Calculated properties

PBEsol predicts that Pb2SSe [R-3m] (at 2 GPa) has a lowest optical-branch frequency at the BZ center (negative for an imaginary mode) of 59.22 cm⁻¹.
PBE+D3(BJ) gives WReSe4 [P-6m2] a volume of 19.6 Å³/atom.
LDA predicts that ScGaBN3 [No. 156] (on the lattice of GaAlBN3) (remark: doubtful) has a me* of 1.49 m_0.
In experiments on unstrained MoB2 (P6/mmm), the volume is 8.14 Å³/atom (diffraction). PBEsol predicts that AlB2-type molybdenum diboride (-3% biaxial strain in the (0001) plane) has a volume of 8.4 Å³/atom.
In experiments on unstrained CsCl (Pm-3m), the electronic permittivity is 2.67 (low temperature). In experiments on unstrained CsCl (cubic, Pm-3m), the refractive index is 1.6418 (at 589 nm, 298 K). PBEsol gives alpha-CsCl [Pm-3m] (+1.5% biaxial strain in the (001) plane, other dimensions held) a ⟨ε∞⟩ of 2.916, a directionally averaged long-wavelength refractive index of 1.708 and an optical anisotropy Δn (ne − no) of -0.003.
In the lab, Mo (Im-3m) shows a bulk modulus of 261.2 GPa (bcc, polycrystal, 293 K). PBEsol predicts that molybdenum has a bulk modulus B of 281 GPa.
PET-OMat-S (machine-learned potential) predicts that SnGe3O8 [No. 3] (+2% uniaxial strain along [001], other dimensions held) has a strain energy of 4.440 meV atom⁻¹ and a σ_uniaxial (tensile > 0) of 6.844 GPa.
PET-MAD-S 1.6 (machine-learned potential) predicts that InAlPBi [No. 25] (remark: without LO-TO splitting) has a highest Γ-point phonon frequency of 361 cm⁻¹.
In experiments on Cr2O3 (R-3c), the ordered moment is 2.76 μB (corundum, for Cr, extrapolated to 0 K). PBE gives chromia [No. 167] a maximum local spin moment of 2.814 Bohr magnetons.
PBE gives BaPCl [No. 107] (remark: doubtful: it includes the strain energy of another functional's geometry) a formation energy from the elements of -0.95 eV atom⁻¹.
GLLB-SC gives GaIn2P3 [No. 44] (+1.5% uniaxial strain along [100]) a directional harmonic mean hole mass ⟨1/mh*⟩⁻¹ of 0.215 m_0.
PBEsol predicts that Cu3PSb [No. 25] has a calculated density of 6.885 g/cm³, a mean nearest-neighbour distance of 2.375 Å, an a of 3.122 Å, a b-axis lattice constant of 3.894 Å, a c of 6.812 Å and a mean Sb-site bond distance (CN = 6) of 2.652 Å.
r²SCAN predicts that In4PAs3 [P-43m] (+0.8% uniaxial strain along [111]) has a strain energy of 0.537 meV atom⁻¹ and a σ_uniaxial (tensile > 0) of 0.795 GPa.
r²SCAN predicts that MoTaZr2C4 [No. 12] (-1.5% biaxial strain in the (100) plane) has a volume of 11.5 Å³/atom.
PBE predicts that GaIn2PAs2 [No. 156] has a volume of 26.6 Å³/atom.
PBEsol predicts that Mo5WC6 [No. 38] (-1.5% uniaxial strain along [001], other dimensions held) has a density of electronic states g(E) within roughly 0.4 eV on either side of the Fermi level of 0.208 states/eV per atom, a strain energy of 4.981 meV atom⁻¹ and a σ_uniaxial (tensile > 0) of -10.46 GPa.